Calculated properties

crystal  symmetry  system  functional  remark  result  experiment
orthorhombic Ge1 Hf1 Ta1  Ima2  -  r2SCAN  -  calculated bandgap 0.00 eV  -
tetragonal Al2 N1 O1 Sc4 Zr2  I4/mmm  -  PET-OMat-S (machine-learned potential)  without LO-TO splitting  ω_max(Γ) 544 1/cm  -
trigonal Sn1 Te4 Zr1  P3m1  -  HSE06+D3(BJ)  -  calculated bandgap 0.00 eV  -
tetragonal Ga1 Mo1 W1  I4mm  -  vdW-DF3-opt2  -  average DOS within approximately ±0.2 eV of the Fermi level 0.830 states/eV per atom; mean Fermi speed 3.422 10⁵ m/s  -
orthorhombic C1 Li1 N1 O1  Cmcm  -  r2SCAN  doubtful: two programs disagree under PBEsol  low-frequency dielectric constant 12.0  -
indium monoantimonide  -  +2.4% uniaxial strain along [001]  PBEsol  without LO-TO splitting  ω_max(Γ) 172 1/cm  unstrained InSb (F-43m): highest zone-centre phonon = 184.8 cm⁻¹
orthorhombic Br1 Cl1 O4 Pb2 Sb2  Amm2  +0.8% uniaxial strain along [001]  r2SCAN  without LO-TO splitting  ω_max(Γ) 571 1/cm  -
Ta2AgCl12  P-1  -  rVV10  without LO-TO splitting  ω_max(Γ) 388 1/cm  -
rhombohedral As1 Cd1 N1 Th1  R3̄m  -  HSE06  -  calculated lowest direct band-gap energy E_dir 1.222 eV  -
tetragonal Au1 Ir1 Ti4  P4/mmm  -  vdW-DF2  -  calculated bandgap 0.00 eV  -
KNa2Au3SbP  R3m  -  PBEsol  -  mean atomic volume 24.3 Å³/atom  -
tetragonal Ca2 H4 Pd1  I4/mmm  -  HSE06  -  ΘD (elastic) 401.6 K  -
cubic Rb1 Se1 Tl1  F4̄3m  -  BEEF-vdW  -  calculated lowest direct band-gap energy E_dir 1.667 eV  -
SrGaN  P4/nmm  -1% uniaxial strain along [100]  HSE06  -  mean atomic volume 18.6 Å³/atom  -
monoclinic Mo2 S5 Se1 Sn1  Cm  -  rVV10  -  formation energy from the elements -0.63 eV atom⁻¹  -
tetragonal ordered MgS₀.₈Te₀.₂  I4̄m2  -  HSE06  -  mean atomic volume 24.6 Å³/atom  -
rhombohedral Ir2 Pt1 Si4  R3̄m  at 3 GPa  HSE06  -  min. optical phonon freq. at Γ (imag. as negative) 60.75 1/cm  -
SrZnPdGe2  I-4m2  on the lattice of SrMgPdGe2  r2SCAN  -  ρλ figure of merit for c-axis transport 15.77 10⁻¹⁶ Ω m²  -
tetragonal Cr1 F5 Rb2  P4/mmm  +3% biaxial strain in the (001) plane  PBEsol+DMFT  -  maximum long-time d-shell magnetic moment in the paramagnetic phase 2.923 μ_B; maximum instantaneous local moment of a d shell 3.006 μ_B  -
triclinic Ag2 Al1 Ga1 S3 Te1  P1  -  r2SCAN+D4  doubtful: it includes the strain energy of another functional's geometry  Ag₂Al₂S₃Te–Ag₂Ga₂S₃Te mixing energy (C2 endmembers as reference) 0.888 meV atom⁻¹  -
V2NbMo  P4/mmm  -  r2SCAN  without LO-TO splitting  ω_max(Γ) 280 1/cm  -
tetragonal In1 Li1 O4 Zn2  I4̄2m  -  r2SCAN  -  reciprocal of the direction-averaged inverse hole effective mass 0.727 m₀  -
orthorhombic Bi2 Cs1 F7  Cmmm  at 5 GPa  r2SCAN  -  mean atomic volume 18.1 Å³/atom  -
MgHfFe4  F-43m  -  HISS  doubtful  min. optical phonon freq. at Γ (imag. as negative) -301.8 1/cm  -